{"formula": "wurtzite ZnS", "sg": "P63mc", "xc": "WC", "Hill shear modulus [GPa]": 32.74, "polycrystalline Young's modulus (Hill) [GPa]": 87.88, "elastic modulus C11 [GPa]": 135.3, "elastic modulus C12 [GPa]": 74.76, "elastic modulus C13 [GPa]": 62.07, "experimental value": "shear modulus 33.3 GPa (single crystal), Young's modulus 87.3 GPa (single crystal), C11 124 GPa (wurtzite (2H), single crystal, 298 K), C12 59 GPa (single crystal, ultrasonic), C13 50.9 GPa"}
{"formula": "TiSiO4", "sg": "F-43m", "xc": "PBEsol", "Hill shear modulus [GPa]": 25.58, "polycrystalline Young's modulus (Hill) [GPa]": 71.49, "Poisson's ratio from the Hill-averaged bulk and shear moduli": 0.397, "longitudinal sound velocity v_l (polycrystalline) [km/s]": 8.935, "v_t (polycrystal) [km/s]": 3.689}